| compound | space group | system | theory | result | lab value |
|---|---|---|---|---|---|
| Cd3HgTe4 | Cm | -1.5% biaxial strain in the (010) plane, other dimensions held | DFT-PBEsol | average nearest-neighbour interatomic distance 2.783 angstrom; shortest Te–neighbor distance in the first coordination shell 2.780 angstrom; maximum first-shell Te–neighbour separation r_max 2.794 angstrom | - |
| Br4 In1 Na1 | P3m1 | - | SevenNet-l3i5+D3(BJ) (machine-learned potential) | mean atomic volume 27.9 Å3/atom | Br4 In1 Na1 (P212121): volume 32.80 Å³/atom (diffraction) |
| Au2CuGe3 | P-3m1 | +1.5% biaxial strain in the (0001) plane | MACE-MPA-0 (machine-learned potential) | elastic strain energy 3.121 meV per atom; average in-plane stress (tensile positive) 1.768 GPa | - |
| SnO2 | I41/amd | on the lattice of TiO2 | PBE0+D3(BJ)-ATM | computed E_g (direct) 6.873 eV | unstrained SnO2 (rutile, P42/mnm): band gap 3.54 eV (298 K, direct) |
| Ba1 Cs2 I6 Sn1 | P4/m | -0.5% equibiaxial strain in (001) | DFT-PBEsol | strain perpendicular to the (001) plane 0.186 % | - |
| N3 Ta2 Zr1 | P-3m1 | - | DFT-PBE | E_form -1.17 eV per atom | - |
| TiAs | P63/mmc | -1% uniaxial strain along [1-100] | DFT-PBE | mean transverse strain ε_trans 0.290 % | - |
| Ge1 Si1 | P2_1/m | +2.4% equibiaxial strain in (001) | CHGNet 0.3.0 (machine-learned potential) | lowest zone-centre optic mode frequency (negative when imaginary) 31.18 1/cm | - |
| Ga2AlSbAs2 | Cm | +1% biaxial strain in the (001) plane | SCAN | computed bandgap energy 0.70 eV | - |
| LiGaSe2 | I-42d | - | PBEsol+D3 | reciprocal of the direction-averaged inverse hole effective mass 0.414 m_0 | - |
| Ga1 In3 Se4 | P3m1 | - | PBE+D3(BJ) | mean atomic volume 28.2 Å3/atom | - |
| theta-Al2Cu | I4/mcm | +1% equibiaxial strain in (001) | DFT-PBEsol | unit-cell parameter a 6.065 angstrom; lattice constant c 4.806 angstrom; ρ 4.415 g/cm3; average nearest-neighbour interatomic distance 2.521 angstrom; shortest Al–neighbor distance in the first coordination shell 2.580 angstrom; maximum first-shell Al–neighbour separation r_max 3.229 angstrom | unstrained Al2Cu (θ, I4/mcm): density 4.36 g/cm³; unstrained Al2Cu (C16, I4/mcm): a = 6.05, c = 4.87 Å (stable form) |